Formula, System, Functional, Volume per atom [A^3/atom], observed
AlB2-type magnesium diboride, -1.5% axial strain in the [112̄0] direction, DFT-LDA, 9.1, unstrained MgB2 (P6/mmm): volume 9.68 Å³/atom (diffraction)